Y₃Au₂, (100)-oriented film, ~8 Å thick, outermost Au replaced by Ag / GGA-PBEsol / electronic DOS in a window of about ±0.2 eV centered on the Fermi energy 1.226 states/eV per atom
(100)-oriented ZrCuSiP surface (space group P4/nmm, tetragonal), 5.3 Å thick film / r²SCAN (remark: doubtful: it includes the strain energy of another functional's geometry) / surface energy σ 2.02 J/m^2
(100)-oriented V₂RhCoGe₂ surface (space group Pmn2₁, orthorhombic), 3.7 Å thick film / vdW-DF-cx / electronic DOS in a window of about ±0.2 eV centered on the Fermi energy 1.204 states/eV per atom
Cd₂SeTe (space group P3m1, trigonal) / PBE0@PBE / calculated band gap Eg 1.66 eV
NiPt, (110)-oriented film, film thickness ~8 Å, {100}-oriented with respect to the parent cubic axes / GGA-PBE / net spin moment 0.49 μB/atom
Hf₃ZrS₈ (space group P2/m, monoclinic) / LDA (remark: doubtful: it includes the strain energy of another functional's geometry) / formation energy from the elements -1.69 eV atom⁻¹
Pb₃Si₂C₃, point defect Va_Pb⁰ (next to 3 C) in a sheet, 32-atom supercell / GGA-PBE (remark: doubtful) / electronic DOS in a window of about ±0.4 eV centered on the Fermi energy 0.272 states/eV per atom
MoSSe (space group P3m1, trigonal), 2D sheet, 4L / PBE+D3(BJ) (remark: doubtful) / vacuum work function 5.85 eV
(110)-oriented rock-salt thallium bromide surface, 9.3 Å thick film / GGA-PBEsol / avg. NN distance rNN 3.093 Å / film thickness measured between the outermost atomic centers 7.012 Å / smallest interatomic separation 3.081 Å
(110)-oriented Cd₃SeS₂ surface (space group Cmc2₁, orthorhombic), 6.3 Å thick film / r²SCAN / ionisation energy 6.26 eV
Mo4S3Te5 (space group P3m1), P substituting for Te (site 1 of 5), 1 in 15 / rev-vdW-DF2 / a-axis length 3.382 Å / c-axis lattice parameter 26.39 Å / average bond length at the dopant site (3 nearest neighbors) 2.457 Å / relative change in volume per atom -1.707 %
rock-salt ZrC (space group Fm-3m), (110) surface, 9.9 Å film / r²SCAN / vacuum work function 3.10 eV [experiment: ZrC (Fm-3m): work function 3.8 eV]
InZrCN, (110)-oriented film, film thickness ~9 Å, plane indexed on the ordered lattice, Al replacing the outermost In atoms / GGA-PBEsol / vacuum work function 4.02 eV
ZnS (space group P3m1) / HSE03 / calculated largest gap near EF 3.186 eV / calculated energy gap between occupied and unoccupied states 3.186 eV [experiment: ZnS (phase not stated): band gap 3.54 eV (bulk)]
(001)-oriented GeSiO₄ surface (space group P2₁, monoclinic), 7.0 Å thick film / HSE06@PBE / ionisation energy 9.46 eV
HfZrNbN₃ (space group C2, monoclinic) / GGA-PBE / electronic DOS in a window of about ±0.4 eV centered on the Fermi energy 0.341 states/eV per atom
Pb3Sn, (0001) film, about 11 Å thick, with Cu for the outermost Pb / r²SCAN / calculated band gap Eg 0.00 eV
Mo₂SSeTe₂ (space group P3m1, trigonal), point defect Cuᵢ⁰, 24-atom supercell, referenced to the pure elements / optB88-vdW (remark: doubtful: it includes the strain energy of another functional's geometry) / energy of formation 1.90 eV
Ti₂MoAl (space group Fm3̄m, cubic), point defect Mo_Ti⁰, 32-atom supercell / GGA-PBEsol / electronic DOS in a window of about ±0.4 eV centered on the Fermi energy 0.661 states/eV per atom
(101̄1)-oriented hcp cadmium surface (space group P6₃/mmc, hexagonal), 14.3 Å thick film / LDA (remark: doubtful: the cells may differ in a second way, such as a distortion that only some of them made, so their differences needn't come from the stated change) / electronic DOS in a window of about ±0.2 eV centered on the Fermi energy 0.308 states/eV per atom
TlInI2, sheet / LDA / mixing energy relative to isostructural InI and TlI sheets 0.291 meV/atom
chalcopyrite copper gallium diselenide / r²SCAN / atomic volume 21.8 Å³/atom [experiment: volume 21.76 Å³/atom (293 K, diffraction)]
In3Ga5N8 (space group P3m1), Mn substituting for Ga (site 3 of 5), 1 in 15 / GGA-PBEsol (remark: doubtful: the moment doesn't fit the electron count, so bands are partly filled on this k-mesh) / net spin magnetic moment per cell 3.86 μ_B / highest spin magnetic moment among all atomic sites 3.326 μ_B
(010)-oriented MgCd₃O₄ surface (space group Cm, monoclinic), 8.9 Å thick film / LDA / calculated Eg^dir 0.852 eV